Simulation summary

With r²SCAN, we obtain for tetragonal SrCu<sub>2</sub>GeP (I4mm, no. 107) (remark: metallic, and in good metals electrons carry most of the heat) an electronic contribution to the thermal conductivity at 300 K (Wiedemann–Franz law) of 45 W/(m K), a bulk-to-shear modulus ratio of 1.49, a longitudinal wave speed c<sub>L</sub> of 5.19 km s⁻¹, a shear sound velocity of 3.09 km s⁻¹, a mean sound velocity v<sub>m</sub> of 3.42 km s⁻¹, a T<sub>Debye</sub> of 393 K and a minimum lattice thermal conductivity κ<sub>min</sub> of 0.94 W/(m K).
Calculations on Sc2MgZr (P4/mmm) with r²SCAN (remark: metallic, and in good metals electrons carry most of the heat) yield an electronic contribution to the thermal conductivity at 300 K (Wiedemann–Franz law) of 13 W/(m K), a bulk-to-shear modulus ratio of 1.82, a longitudinal wave speed c<sub>L</sub> of 5.36 km s⁻¹, a shear sound velocity of 3.02 km s⁻¹, a mean sound velocity v<sub>m</sub> of 3.36 km s⁻¹, a T<sub>Debye</sub> of 348 K and a minimum lattice thermal conductivity κ<sub>min</sub> of 0.77 W/(m K).
With r²SCAN, we obtain for ε-NiIn (remark: metallic, and in good metals electrons carry most of the heat) an electronic contribution to the thermal conductivity at 300 K (Wiedemann–Franz law) of 89 W/(m K), a bulk-to-shear modulus ratio of 2.01, a longitudinal wave speed c<sub>L</sub> of 4.81 km s⁻¹, a shear sound velocity of 2.63 km s⁻¹, a mean sound velocity v<sub>m</sub> of 2.93 km s⁻¹, a T<sub>Debye</sub> of 339 K and a minimum lattice thermal conductivity κ<sub>min</sub> of 0.85 W/(m K).
With r²SCAN, we obtain for tetragonal HfV<sub>2</sub>Ga<sub>4</sub> (I4/mmm, no. 139) (remark: metallic, and in good metals electrons carry most of the heat) an electronic contribution to the thermal conductivity at 300 K (Wiedemann–Franz law) of 18 W/(m K), a bulk-to-shear modulus ratio of 1.37, a longitudinal wave speed c<sub>L</sub> of 5.43 km s⁻¹, a shear sound velocity of 3.30 km s⁻¹, a mean sound velocity v<sub>m</sub> of 3.65 km s⁻¹, a T<sub>Debye</sub> of 437 K and a minimum lattice thermal conductivity κ<sub>min</sub> of 1.1 W/(m K). In experiments on HfV2Ga4 (I4/mmm), the Debye temperature is 419 K (calorimetric, low-temperature heat capacity).
With r²SCAN, we obtain for NbAu2 (P6/mmm) (remark: metallic, and in good metals electrons carry most of the heat) an electronic thermal conductivity at 300 K from the Wiedemann–Franz law (PBEsol+SOC) of 53 W/(m K), a bulk-to-shear modulus ratio of 2.82, a longitudinal wave speed c<sub>L</sub> of 4.30 km s⁻¹, a shear sound velocity of 2.11 km s⁻¹, a mean sound velocity v<sub>m</sub> of 2.37 km s⁻¹, a T<sub>Debye</sub> of 273 K and a minimum lattice thermal conductivity κ<sub>min</sub> of 0.71 W/(m K).
With r2SCAN+rVV10, we obtain for rhombohedral LaYPSe (R3m, no. 160) (remark: metallic, and in good metals electrons carry most of the heat) a κ<sub>e</sub> at 300 K (Wiedemann–Franz, r2SCAN) of 36 W/(m K), a bulk-to-shear modulus ratio of 1.66, a longitudinal wave speed c<sub>L</sub> of 5.18 km s⁻¹, a shear sound velocity of 2.99 km s⁻¹, a mean sound velocity v<sub>m</sub> of 3.32 km s⁻¹, a T<sub>Debye</sub> of 336 K and a minimum lattice thermal conductivity κ<sub>min</sub> of 0.72 W/(m K).
With r²SCAN, we obtain for tetragonal CaZrPd<sub>2</sub> (P4/mmm, no. 123) (remark: metallic, and in good metals electrons carry most of the heat) an electronic contribution to the thermal conductivity at 300 K (Wiedemann–Franz law) of 42 W/(m K), a bulk-to-shear modulus ratio of 2.53, a longitudinal wave speed c<sub>L</sub> of 4.28 km s⁻¹, a shear sound velocity of 2.18 km s⁻¹, a mean sound velocity v<sub>m</sub> of 2.44 km s⁻¹, a T<sub>Debye</sub> of 265 K and a minimum lattice thermal conductivity κ<sub>min</sub> of 0.64 W/(m K).
Calculations on orthorhombic Y<sub>2</sub>Ni<sub>2</sub>In (Cmmm, no. 65) with r²SCAN (remark: metallic, and in good metals electrons carry most of the heat) yield an electronic contribution to the thermal conductivity at 300 K (Wiedemann–Franz law) of 41 W/(m K), a bulk-to-shear modulus ratio of 2.13, a longitudinal wave speed c<sub>L</sub> of 4.51 km s⁻¹, a shear sound velocity of 2.42 km s⁻¹, a mean sound velocity v<sub>m</sub> of 2.71 km s⁻¹, a T<sub>Debye</sub> of 295 K and a minimum lattice thermal conductivity κ<sub>min</sub> of 0.70 W/(m K).
Calculations on hexagonal SrGaSi (P-6m2, no. 187) with r²SCAN (remark: metallic, and in good metals electrons carry most of the heat) yield an electronic contribution to the thermal conductivity at 300 K (Wiedemann–Franz law) of 3.4 W/(m K), a bulk-to-shear modulus ratio of 1.28, a longitudinal wave speed c<sub>L</sub> of 5.29 km s⁻¹, a shear sound velocity of 3.28 km s⁻¹, a mean sound velocity v<sub>m</sub> of 3.61 km s⁻¹, a T<sub>Debye</sub> of 374 K and a minimum lattice thermal conductivity κ<sub>min</sub> of 0.79 W/(m K).
With r²SCAN, we obtain for LaMg2As2 (P-3m1) (remark: metallic, and in good metals electrons carry most of the heat) an electronic contribution to the thermal conductivity at 300 K (Wiedemann–Franz law) of 11 W/(m K), a bulk-to-shear modulus ratio of 1.59, a longitudinal wave speed c<sub>L</sub> of 5.11 km s⁻¹, a shear sound velocity of 2.99 km s⁻¹, a mean sound velocity v<sub>m</sub> of 3.31 km s⁻¹, a T<sub>Debye</sub> of 341 K and a minimum lattice thermal conductivity κ<sub>min</sub> of 0.74 W/(m K).
With r²SCAN, we obtain for tetragonal BaRh<sub>2</sub>GeP (I4mm, no. 107) (remark: metallic, and in good metals electrons carry most of the heat) an electronic contribution to the thermal conductivity (WF law, PBEsol, 300 K) of 21 W/(m K), a bulk-to-shear modulus ratio of 1.80, a longitudinal wave speed c<sub>L</sub> of 4.55 km s⁻¹, a shear sound velocity of 2.57 km s⁻¹, a mean sound velocity v<sub>m</sub> of 2.86 km s⁻¹, a T<sub>Debye</sub> of 309 K and a minimum lattice thermal conductivity κ<sub>min</sub> of 0.71 W/(m K).
Calculations on LaYPtZn (Amm2) with r²SCAN (remark: metallic, and in good metals electrons carry most of the heat) yield an electronic contribution to the thermal conductivity at 300 K (Wiedemann–Franz law) of 12 W/(m K), a bulk-to-shear modulus ratio of 3.65, a longitudinal wave speed c<sub>L</sub> of 3.45 km s⁻¹, a shear sound velocity of 1.55 km s⁻¹, a mean sound velocity v<sub>m</sub> of 1.75 km s⁻¹, a T<sub>Debye</sub> of 179 K and a minimum lattice thermal conductivity κ<sub>min</sub> of 0.43 W/(m K).
Calculations on tetragonal Mg<sub>4</sub>CuAu (I422, no. 97) with r²SCAN (remark: metallic, and in good metals electrons carry most of the heat) yield an electronic contribution to the thermal conductivity at 300 K (Wiedemann–Franz law) of 120 W/(m K), a bulk-to-shear modulus ratio of 2.68, a longitudinal wave speed c<sub>L</sub> of 4.32 km s⁻¹, a shear sound velocity of 2.16 km s⁻¹, a mean sound velocity v<sub>m</sub> of 2.42 km s⁻¹, a T<sub>Debye</sub> of 271 K and a minimum lattice thermal conductivity κ<sub>min</sub> of 0.68 W/(m K).
Calculations on A15 V3Ir (Pm-3n) with r²SCAN (remark: metallic, and in good metals electrons carry most of the heat) yield an electronic contribution to the thermal conductivity at 300 K (Wiedemann–Franz law) of 44 W/(m K), a bulk-to-shear modulus ratio of 1.92, a longitudinal wave speed c<sub>L</sub> of 6.40 km s⁻¹, a shear sound velocity of 3.55 km s⁻¹, a mean sound velocity v<sub>m</sub> of 3.96 km s⁻¹, a T<sub>Debye</sub> of 495 K and a minimum lattice thermal conductivity κ<sub>min</sub> of 1.3 W/(m K). Measurements on V3Ir (Pm-3n) find a Debye temperature of 460 K (calorimetric, specific heat).
Calculations on trigonal ZrTi<sub>3</sub>Sb<sub>2</sub>P<sub>2</sub> (P3m1, no. 156) with r²SCAN (remark: metallic, and in good metals electrons carry most of the heat) yield an electronic contribution to the thermal conductivity at 300 K (Wiedemann–Franz law) of 20 W/(m K), a bulk-to-shear modulus ratio of 1.61, a longitudinal wave speed c<sub>L</sub> of 6.08 km s⁻¹, a shear sound velocity of 3.54 km s⁻¹, a mean sound velocity v<sub>m</sub> of 3.93 km s⁻¹, a T<sub>Debye</sub> of 440 K and a minimum lattice thermal conductivity κ<sub>min</sub> of 1.0 W/(m K).
Calculations on hexagonal ScZrSnC (P6<sub>3</sub>mc, no. 186) with r²SCAN (remark: metallic, and in good metals electrons carry most of the heat) yield an electronic contribution to the thermal conductivity at 300 K (Wiedemann–Franz law) of 42 W/(m K), a bulk-to-shear modulus ratio of 1.45, a longitudinal wave speed c<sub>L</sub> of 6.07 km s⁻¹, a shear sound velocity of 3.64 km s⁻¹, a mean sound velocity v<sub>m</sub> of 4.02 km s⁻¹, a T<sub>Debye</sub> of 456 K and a minimum lattice thermal conductivity κ<sub>min</sub> of 1.1 W/(m K).
With r²SCAN, we obtain for tetragonal SrMgGaGe<sub>2</sub> (I-4m2, no. 119) (remark: metallic, and in good metals electrons carry most of the heat) an electronic contribution to the thermal conductivity (WF law, PBEsol, 300 K) of 24 W/(m K), a bulk-to-shear modulus ratio of 2.34, a longitudinal wave speed c<sub>L</sub> of 4.14 km s⁻¹, a shear sound velocity of 2.16 km s⁻¹, a mean sound velocity v<sub>m</sub> of 2.42 km s⁻¹, a T<sub>Debye</sub> of 256 K and a minimum lattice thermal conductivity κ<sub>min</sub> of 0.59 W/(m K).
Calculations on rhombohedral CaScSe<sub>2</sub> (R-3m, no. 166) with r²SCAN (remark: metallic, and in good metals electrons carry most of the heat) yield an electronic contribution to the thermal conductivity at 300 K (Wiedemann–Franz law) of 23 W/(m K), a bulk-to-shear modulus ratio of 1.49, a longitudinal wave speed c<sub>L</sub> of 5.40 km s⁻¹, a shear sound velocity of 3.21 km s⁻¹, a mean sound velocity v<sub>m</sub> of 3.56 km s⁻¹, a T<sub>Debye</sub> of 374 K and a minimum lattice thermal conductivity κ<sub>min</sub> of 0.82 W/(m K).
With r²SCAN, we obtain for HfTaAg (P4/nmm) (remark: metallic, and in good metals electrons carry most of the heat) an electronic contribution to the thermal conductivity at 300 K (Wiedemann–Franz law) of 25 W/(m K), a bulk-to-shear modulus ratio of 2.40, a longitudinal wave speed c<sub>L</sub> of 4.05 km s⁻¹, a shear sound velocity of 2.09 km s⁻¹, a mean sound velocity v<sub>m</sub> of 2.34 km s⁻¹, a T<sub>Debye</sub> of 262 K and a minimum lattice thermal conductivity κ<sub>min</sub> of 0.65 W/(m K).
Calculations on orthorhombic ZrMoGe (Pnma, no. 62) with r²SCAN (remark: metallic, and in good metals electrons carry most of the heat) yield an electronic contribution to the thermal conductivity at 300 K (Wiedemann–Franz law) of 18 W/(m K), a bulk-to-shear modulus ratio of 1.85, a longitudinal wave speed c<sub>L</sub> of 6.11 km s⁻¹, a shear sound velocity of 3.42 km s⁻¹, a mean sound velocity v<sub>m</sub> of 3.81 km s⁻¹, a T<sub>Debye</sub> of 437 K and a minimum lattice thermal conductivity κ<sub>min</sub> of 1.1 W/(m K).
With r²SCAN, we obtain for hexagonal titanium monosulfide (P6<sub>3</sub>/mmc, no. 194) (remark: metallic, and in good metals electrons carry most of the heat) an electronic contribution to the thermal conductivity at 300 K (Wiedemann–Franz law) of 14 W/(m K), a bulk-to-shear modulus ratio of 1.77, a longitudinal wave speed c<sub>L</sub> of 7.55 km s⁻¹, a shear sound velocity of 4.28 km s⁻¹, a mean sound velocity v<sub>m</sub> of 4.76 km s⁻¹, a T<sub>Debye</sub> of 577 K and a minimum lattice thermal conductivity κ<sub>min</sub> of 1.5 W/(m K).
With r²SCAN, we obtain for orthorhombic Ta<sub>3</sub>W (Cmcm, no. 63) (remark: metallic, and in good metals electrons carry most of the heat) an electronic contribution to the thermal conductivity at 300 K (Wiedemann–Franz law) of 56 W/(m K), a bulk-to-shear modulus ratio of 3.09, a longitudinal wave speed c<sub>L</sub> of 4.33 km s⁻¹, a shear sound velocity of 2.06 km s⁻¹, a mean sound velocity v<sub>m</sub> of 2.32 km s⁻¹, a T<sub>Debye</sub> of 266 K and a minimum lattice thermal conductivity κ<sub>min</sub> of 0.70 W/(m K).
Calculations on tetragonal Hf<sub>2</sub>NbGe (P4/mmm, no. 123) with r²SCAN (remark: metallic, and in good metals electrons carry most of the heat) yield an electronic contribution to the thermal conductivity at 300 K (Wiedemann–Franz law) of 20 W/(m K), a bulk-to-shear modulus ratio of 2.62, a longitudinal wave speed c<sub>L</sub> of 4.21 km s⁻¹, a shear sound velocity of 2.12 km s⁻¹, a mean sound velocity v<sub>m</sub> of 2.38 km s⁻¹, a T<sub>Debye</sub> of 266 K and a minimum lattice thermal conductivity κ<sub>min</sub> of 0.66 W/(m K).
With r²SCAN, we obtain for orthorhombic ScIn<sub>2</sub>S<sub>4</sub> (Imma, no. 74) (remark: metallic, and in good metals electrons carry most of the heat) an electronic contribution to the thermal conductivity at 300 K (Wiedemann–Franz law) of 4.5 W/(m K), a bulk-to-shear modulus ratio of 3.68, a longitudinal wave speed c<sub>L</sub> of 4.58 km s⁻¹, a shear sound velocity of 2.04 km s⁻¹, a mean sound velocity v<sub>m</sub> of 2.31 km s⁻¹, a T<sub>Debye</sub> of 240 K and a minimum lattice thermal conductivity κ<sub>min</sub> of 0.59 W/(m K).